{"compound": "Zr₂IrCo", "space_group": "R3̄m, no. 166", "system": "on the lattice of Ti2IrCo", "method": "HSE12s", "magnetic moment [Bohr magnetons per atom]": 0.00}
{"compound": "RaSrCaFeS6", "space_group": "F-43m", "system": "spins alternating (001) planes", "method": "DFT (PBEsol)", "magnetic moment [Bohr magnetons per atom]": 0.00}
{"compound": "Mg₂MnCl₆", "space_group": "C2/m, no. 12", "system": "spins alternating (110) planes", "method": "rMS-RPBEl", "magnetic moment [Bohr magnetons per atom]": 0.00}
{"compound": "CrTi2HfN4", "space_group": "R3m", "method": "OFR2", "magnetic moment [Bohr magnetons per atom]": 0.27}
{"compound": "tetragonal bilayer strontium ruthenate", "system": "+2% biaxial strain in the (110) plane, other dimensions held", "method": "DFT (PBEsol)", "magnetic moment [Bohr magnetons per atom]": 0.30}
{"compound": "Heusler HfCo₂Sn", "space_group": "Fm3̄m, no. 225", "method": "WC", "magnetic moment [Bohr magnetons per atom]": 0.48, "experiment": "saturation moment per atom 0.3875 μB"}
{"compound": "CsK2RhO2", "space_group": "I4/mmm", "system": "+3% biaxial strain in the (001) plane, other dimensions held", "method": "r2SCAN meta-GGA", "magnetic moment [Bohr magnetons per atom]": 0.33}
{"compound": "Y₄Rh₂Co₂BC", "space_group": "I4/mmm, no. 139", "system": "-1.5% uniaxial strain along [001], other dimensions held", "method": "r2SCAN meta-GGA", "magnetic moment [Bohr magnetons per atom]": 0.21}
{"compound": "Sr₂CoB₂O₆", "space_group": "C2/m, no. 12", "method": "PBEsol+SOC", "magnetic moment [Bohr magnetons per atom]": 0.27}
{"compound": "ordered MoReS₁.₅Te₂.₅", "space_group": "P3m1, no. 156", "system": "at 1.5 GPa", "method": "rVV10", "magnetic moment [Bohr magnetons per atom]": 0.02}
{"compound": "rokühnite (H₄FeO₂Cl₂)", "system": "+3% uniaxial strain along [001], other dimensions held", "method": "DFT (PBEsol)", "magnetic moment [Bohr magnetons per atom]": 0.44, "experiment": "unstrained H4FeO2Cl2 (C2/m): saturation moment per atom 0.4722 μB (in a saturating field, 4 K, static-field magnetization)"}
{"compound": "ordered MnPd₂Si₀.₅Ge₀.₅", "space_group": "Amm2, no. 38", "system": "spins alternating (010) planes", "method": "r2SCAN meta-GGA", "magnetic moment [Bohr magnetons per atom]": 0.00}
{"compound": "MnAu5Ag2", "space_group": "I4/mmm", "method": "WC", "magnetic moment [Bohr magnetons per atom]": 0.54}
{"compound": "Co3CuAl3", "space_group": "R3m", "method": "DFT (PBEsol)", "remark": "doubtful", "magnetic moment [Bohr magnetons per atom]": 0.34}
{"compound": "CsSmO₂", "space_group": "R3̄m, no. 166", "system": "on the lattice of RbSmO2", "method": "HSE06 hybrid DFT", "magnetic moment [Bohr magnetons per atom]": 1.25}
{"compound": "CrMn₂Ir", "space_group": "Fm3̄m, no. 225", "method": "WC", "remark": "doubtful", "magnetic moment [Bohr magnetons per atom]": 1.23}
{"compound": "nickel molybdate", "space_group": "Cmcm, no. 63", "system": "spins up-down-up-down", "method": "DFT (PBEsol)", "magnetic moment [Bohr magnetons per atom]": 0.00}
{"compound": "fcc Fe", "space_group": "Fm-3m", "system": "-0.5% uniaxial strain along [110]", "method": "r2SCAN meta-GGA", "magnetic moment [Bohr magnetons per atom]": 2.79, "experiment": "Fe (fcc, Fm-3m): saturation moment per atom 2.5 μB (film, metastable fcc, epitaxial, high-spin, lattice constant 3.65 A)"}
{"compound": "Ti₂ZrMoSe₈", "space_group": "C2/m, no. 12", "system": "+3% biaxial strain in the (100) plane, other dimensions held", "method": "HISS", "magnetic moment [Bohr magnetons per atom]": 0.18}
{"compound": "cesium manganese bromide", "space_group": "P6₃/mmc, no. 194", "system": "-1% biaxial strain in the (0001) plane", "method": "HSE06 hybrid DFT", "remark": "not the ground state", "magnetic moment [Bohr magnetons per atom]": 1.00}
{"compound": "B2 MnNi", "space_group": "Pm-3m", "method": "r2SCAN meta-GGA", "magnetic moment [Bohr magnetons per atom]": 2.39}
{"compound": "NbCo₆Ag₅", "space_group": "Cmmm, no. 65", "method": "HISS", "magnetic moment [Bohr magnetons per atom]": 0.85}
{"compound": "LaTiAl2O6", "space_group": "P-3m1", "method": "HSE06 hybrid DFT", "magnetic moment [Bohr magnetons per atom]": 0.10}
{"compound": "Ni7Zn3", "space_group": "C2/m", "system": "spins ferromagnetic", "method": "HSE06 hybrid DFT", "magnetic moment [Bohr magnetons per atom]": 0.34}
{"compound": "PbNiC₂O₆", "space_group": "R3̄m, no. 166", "system": "at 5 GPa", "method": "PBEsol+U", "magnetic moment [Bohr magnetons per atom]": 0.20}
{"compound": "TiCoIrAg", "space_group": "P4₂22, no. 93", "method": "DFT (PBEsol)", "magnetic moment [Bohr magnetons per atom]": 0.20}
{"compound": "ZrFe₂In", "space_group": "P4/mmm, no. 123", "method": "LDA (VWN)", "magnetic moment [Bohr magnetons per atom]": 0.23}
{"compound": "CuFePb", "space_group": "P4/nmm, no. 129", "method": "HSE06 hybrid DFT", "magnetic moment [Bohr magnetons per atom]": 0.95}
{"compound": "FePtNi3", "space_group": "Imm2", "system": "on the lattice of FeCoNi3", "method": "r2SCAN meta-GGA", "magnetic moment [Bohr magnetons per atom]": 1.06}
{"compound": "VW₃O₈", "space_group": "Immm, no. 71", "method": "SCAN+rVV10", "magnetic moment [Bohr magnetons per atom]": 0.07}
{"compound": "Rb₃CrH₆", "space_group": "Fm3̄m, no. 225", "method": "r2SCAN meta-GGA", "magnetic moment [Bohr magnetons per atom]": 0.30}
{"compound": "Fe₃GaN", "space_group": "Cmcm, no. 63", "system": "+1% biaxial strain in the (001) plane", "method": "r2SCAN meta-GGA", "magnetic moment [Bohr magnetons per atom]": 1.37}